Calculations on Cd2Ca2KAs3 (R-3m, rhombohedral) with LAK (remark: doubtful: it includes the strain energy of another functional's geometry) yield a heat of formation of -0.8 eV/atom.
Calculations on GePbSi2C3Sn (Cm) with r2SCAN-L yield an average DOS within approximately ±0.2 eV of the Fermi level of 0.071 states/eV per atom.
With GFN1-xTB (tight binding), we obtain for SnGeSi4 (I-4m2, tetragonal) a K0 of 79 GPa.
With DFT-HSE06, we obtain for Nb4Co3Ir (I4/mmm) (-4.5% uniaxial strain along [110], other dimensions held) an average DOS within approximately ±0.2 eV of the Fermi level of 0.720 states/eV per atom, a strain energy of 28.50 meV per atom and a uniaxial stress (+ tensile, − compressive) of -14.69 GPa.
Calculations on SnSc2Se3S (Cm, monoclinic) with r2SCAN+SOC yield a harmonic mean of the directional hole effective masses of 0.570 m₀ and an excess enthalpy over a mechanical mixture of C2/m Sc2SnSe4 and C2/m Sc2SnS4 of -3.220 meV per atom.
Calculations on MgCaSe2 (R-3m, rhombohedral) with DFT-r2SCAN yield a K0 of 59 GPa.
Calculations on MoW2Si (P4_2/mmc, tetragonal) with DFT-PBEsol yield an intrinsic resistivity at 300 K of 14 μΩ-cm.
With DFT-PBEsol, we obtain for ZnAg2SiSe4 (Pc, monoclinic) a K0 of 60 GPa.
When unstrained VLuO4 (I41/amd) is measured, the band gap is 3.79 eV (normal-incidence reflectance maximum). Calculations on zircon VLuO4 (uniaxial strain ε = +1% along [110]) with mTASK yield a computed E_gap of 4.1 eV.
Calculations on GaIn2Lu2N5 (R-3m, rhombohedral) with DFT-PBEsol yield a computed Eg^dir of 1.274 eV.
Calculations on chalcopyrite MgSiAs2 with DFT-PBEsol yield a mean atomic volume of 23 A^3/atom.
With DFT-PBEsol, we obtain for VPd3 (Pm-3m) (+2.4% biaxial strain in the (111) plane) (remark: not the ground state) a magnetic moment of 0.3 μB/atom.
Calculations on GaSbSSe3 (P1, triclinic) with DFT-r2SCAN (remark: without LO-TO splitting) yield a highest phonon wavenumber at q = 0 (without LO–TO splitting) of 348 cm-1.
Calculations on BiIn6Ca3Sb2 (C2/m, monoclinic) with DFT-r2SCAN yield a heat of formation of -0.5 eV/atom.
With DFT-PBEsol, we obtain for Ga2Zn3Pd3Ba3Si (Cm, monoclinic) a heat of formation of -0.5 eV/atom.
Calculations on NaLi2TaSSe3 (Cm) with DFT-PBEsol yield a polycrystalline shear modulus in the Voigt-Reuss-Hill approximation of 4.26 GPa, a Hill Young's modulus EH of 11.11 GPa, a highest Γ-point phonon frequency of the simulation cell of 439.8 cm-1, an excess enthalpy over a mechanical mixture of R3m Li3TaSSe3 and R3m Na3TaSSe3 of -3.984 meV per atom and a polycrystalline longitudinal sound velocity of 2.234 km/s.
Experiment gives Pb3O4 (P42/mbc) a formation enthalpy of -718.6 kJ/mol (298 K, Kubaschewski thermochemical tables). Calculations on Pb3O4 (Pbam, orthorhombic) with DFT-PBEsol yield a heat of formation of -1.0 eV/atom.
With DFT (LDA), we obtain for V2MoSi (P42/mmc) an average DOS within approximately ±0.2 eV of the Fermi level of 0.711 states/eV per atom.
With SCAN+rVV10, we obtain for InCs2Sb (Amm2, orthorhombic) a heat of formation of -0.4 eV/atom.
With PET-OMat-S (machine-learned potential), we obtain for GaInP2O8 (C2, monoclinic) a polycrystalline shear modulus in the Voigt-Reuss-Hill approximation of 18.06 GPa, a Hill Young's modulus EH of 38.93 GPa, a VRH Poisson's ratio of 0.078, a polycrystalline longitudinal sound velocity of 3.482 km/s, a polycrystalline shear wave velocity of 2.356 km/s and a ΘD (elastic) of 304.1 K.
Calculations on Zn2SiO4 (I-42m, tetragonal) with HLE17 yield a harmonic mean of the directional hole effective masses of 2.411 m₀.
With DFT (LDA), we obtain for OsBiSb (Pmn21) a computed Eg^dir of 0.614 eV.
Calculations on GaSnCsCl6 (P312, trigonal) with HSE06+BSE yield an EB of the lowest-lying direct exciton of 1.257 eV, a photon energy of the first optically allowed exciton resonance of 2.752 eV and a BSE refractive index at 589 nm of 1.999.
With DFT-PBEsol, we obtain for ZnAg2MgBa (Imm2, orthorhombic) (remark: without LO-TO splitting) a highest phonon wavenumber at q = 0 (without LO–TO splitting) of 211 cm-1.
With DFT-HSE06, we obtain for Al3PSb2 (P3m1, trigonal) (uniaxial strain ε = +0.8% along [0001]) a computed Eg^dir of 0.907 eV.
With r2SCAN+rVV10, we obtain for Ir2CrGaO8 (Immm) a magnetic moment of 0.1 μB/atom.
With DFT-PBEsol, we obtain for CsRb3Ca4As2Sb2 (I4mm) a polycrystalline shear modulus in the Voigt-Reuss-Hill approximation of 10.59 GPa, a Hill Young's modulus EH of 27.01 GPa, a highest Γ-point phonon frequency of the simulation cell of 235.0 cm-1, an excess enthalpy over a mechanical mixture of P4mm Cs2Ca2AsSb and P4mm Rb2Ca2AsSb of 1.303 meV per atom, a VRH Poisson's ratio of 0.275 and a polycrystalline longitudinal sound velocity of 3.125 km/s.
In the lab, unstrained InNa3P2 (P21/c) shows a band gap of 1.37 eV (powder, UV-Vis reflectance). With DSH, we obtain for InNa3P2 (Ibam, orthorhombic) (under biaxial strain of -2% in the (001) plane) a computed E_gap of 1.8 eV.
With PET-OMat-S (machine-learned potential), we obtain for TlCdCl (P4/nmm, tetragonal) a highest Γ-point phonon frequency of the simulation cell of 96.55 cm-1.
Calculations on Ti2Ge (I4/mmm, tetragonal) with RPA@r2SCAN yield a heat of formation of -0.5 eV/atom.
Calculations on GaRh2Mn (Fm-3m, cubic) (uniaxial strain ε = +1.5% along [001]) with r2SCAN+rVV10 yield an average DOS within approximately ±0.2 eV of the Fermi level of 0.578 states/eV per atom, a mean Fermi velocity ⟨vF⟩ of 3.164 10⁵ m/s, a spin polarization P close to the Fermi level of 63.87 %, a maximum site-projected spin moment of 3.829 Bohr magnetons, a strain energy of 1.695 meV per atom and a uniaxial stress (+ tensile, − compressive) of 2.696 GPa.
With DFT-r2SCAN, we obtain for HfYGe (P4/nmm, tetragonal) a density of 8.249 g cm⁻³, a mean nearest-neighbor separation of 2.954 Å, a unit-cell edge length a of 4.175 Å, a c of 7.853 Å and a mean distance between the hafnium site and the 8 closest atoms of 2.935 Å.